DFT-r2SCAN gives the (100) surface of ZnRuCoNb (F4̄3m) (a half-occupied layer of CoRu termination above NbZn) an outward displacement of the outermost Co atoms relative to the slab centre of -0.20 angstrom and an outward displacement of the outermost Ru atoms relative to the slab centre of -0.19 angstrom.
r2SCAN with HSE06 band edges gives a lithium-on-germanium antisite defect (Li_Ge) in SrLi₂GeS₄ (I4̄2m) a number of singly occupied orbitals in the +3 charge state of 0.00, a number of singly occupied orbitals in the +2 charge state of 1, a number of singly occupied orbitals in the +1 charge state of 0.00, a number of singly occupied orbitals in the -1 charge state of 0.00 and a number of singly occupied orbitals in the -3 charge state of 0.00.
DFT-HSE06 predicts that the (101) surface of α-cristobalite GeO2 (P41212) (ending in O over O and Ge, from the bulk band edges) has a conduction band minimum below the vacuum level of 4.2 eV.
r2SCAN with HSE06 band edges predicts that europium incorporated on the indium sublattice (Eu_In) in ordered In₀.₇₅Ga₀.₂₅P (P4̄3m) (in the growth regime where the defect forms most readily) has a formation energy at the VBM for charge state +1 of 2.44 eV, a formation energy at the VBM for charge state 0 of 2.08 eV and a formation energy at the VBM for charge state -1 of 2.94 eV.
DFT-HSE06 predicts that a hydrogen interstitial defect (Hᵢ) in ordered Ga₀.₈₇₅Al₀.₁₂₅P (F4̄3m) has an E(1+/1-) - E_VBM of 1.24 eV and an E_CBM - E(1+/1-) of 1.03 eV.
DFT-r2SCAN predicts that the (145̄0) surface of Au₄Ca₃ (R3̄) (Au termination above Ca) has a surface energy of 0.7 J m⁻².
DFT-r2SCAN predicts that Ba4Ta2O9 (P63/m) has an average volume per atom of 18 Å³/atom. Experimentally, it has a volume of 17.83 Å³/atom (diffraction).
DFT-r2SCAN predicts that the (112̄0) surface of SnSc₂MgO₆ (R3) (O termination above 2 O, from the bulk band edges) has a conduction band minimum below the vacuum level of 3.1 eV.
DFT-r2SCAN gives the (001) surface of Y₅Ge₆ (Cmmm) (a half-occupied layer of Y₂Ge₄ termination above Y₃Ge₂) an outward displacement of the outermost Ge atoms relative to the slab centre of -0.18 angstrom and an outward displacement of the outermost Y atoms relative to the slab centre of -0.21 angstrom.
DFT-r2SCAN predicts that the (130) surface of Ti₃SiN (Cmcm) (Si termination above Ti) has a workfunction of 4.0 eV.
DFT-HSE06 predicts that interstitial oxygen (Oᵢ) in delafossite CuYO₂ (R3̄m) has an acceptor ionization energy (0/1-) of 1.91 eV, an E_CBM - E(0/1-) of 2.00 eV, an E(1-/2-) - E_VBM of 2.57 eV and an E_CBM - E(1-/2-) of 1.34 eV.
r2SCAN+rVV10 gives the (11-20) surface of CdIn4P4S (R3m) (ending in CdIn4P4S over CdIn4P4S, from the bulk band edges) a conduction band minimum below the vacuum level of 4.5 eV.
r2SCAN+rVV10 gives one chlorine and one nitrogen atom with their lattice sites swapped in C₂H₆ClCuN₇ (P2₁/c) (charge: 0) a defect formation energy E_form of a closely spaced antisite pair of 0.69 eV.
r2SCAN+rVV10 gives the (100) surface of C₂H₃CuN₄S (P2₁/c) (H (out of CH) termination above C (out of CH) and 2 H, from the bulk band edges) an IP of 3.5 eV.
r2SCAN with HSE06 band edges gives nitrogen incorporated on the oxygen sublattice (N_O) in BiBa₂O₄ (P1) (1a site (0.66, 0.68, 0.86), most favorable growth conditions for the defect) (remark: further charges may be stable) a formation energy for EF in the middle of the band gap of 3.90 eV.
r2SCAN+U gives the (112) surface of nickelous sulfate (Cmcm) (O termination above O and O) a m_loc of the uppermost Ni sites of 1.69 μ_B.